{"compound": "r-BN", "space_group": "R3m", "system": "at 1.5 GPa", "method": "BEEF-vdW", "calculated minimum vertical band gap [eV]": 4.854, "lab value": "BN (hexagonal (h-BN), P63/mmc): smallest direct gap 6.4 eV (film, 300 K, photocurrent spectroscopy)"}
{"compound": "TaMo7", "space_group": "P4/mmm", "system": "under uniaxial strain of -2.4% in the [110] direction, other dimensions fixed", "method": "MS-PBEl", "remark": "doubtful", "D(E) averaged from about 0.2 eV below to about 0.2 eV above EF [states/eV per atom]": 0.479}
{"compound": "NbIrGa5", "space_group": "P4/mmm", "system": "pressure: 5 GPa", "method": "PBEsol", "cell volume per atom [Å³/atom]": 15.7}
{"compound": "NbAu2", "space_group": "P6/mmm", "system": "+3% biaxial strain in the (0001) plane", "method": "HSE06", "remark": "doubtful", "D(E) averaged from about 0.2 eV below to about 0.2 eV above EF [states/eV per atom]": 0.200, "Fermi-surface average of vF [10⁵ m/s]": 8.082}
{"compound": "MgBeCd2Te4", "space_group": "P3m1", "method": "r2SCAN0", "calculated minimum vertical band gap [eV]": 3.063}
{"compound": "ZnInGaSnN4", "space_group": "Amm2", "system": "ordering with Cm symmetry, 50% of pairs unlike", "method": "PET-OMat-S (machine-learned potential)", "GH [GPa]": 67.70, "Young's modulus (Voigt–Reuss–Hill average) [GPa]": 173.0, "largest normal-mode wavenumber at the simulation cell's Brillouin-zone center [1/cm]": 605.3, "energy difference ΔE with respect to the Pm ordered configuration [meV per atom]": 14.89, "νH": 0.278, "aggregate compressional wave velocity VP [km s⁻¹]": 5.896}
{"compound": "CsRb2CdF5", "space_group": "Immm", "method": "PBEsol", "E_onset (α = 10 μm⁻¹) [eV]": 5.836, "power reflection coefficient at 589 nm [%]": 4.958, "index of refraction n for 589 nm light": 1.573, "Im(ñ) at 589 nm": 0.000, "index of refraction n for 193 nm light": 1.799, "Im(ñ) at 193 nm": 0.347}
{"compound": "Ni2Al", "space_group": "Pnma", "method": "SG4", "cell volume per atom [Å³/atom]": 11.2}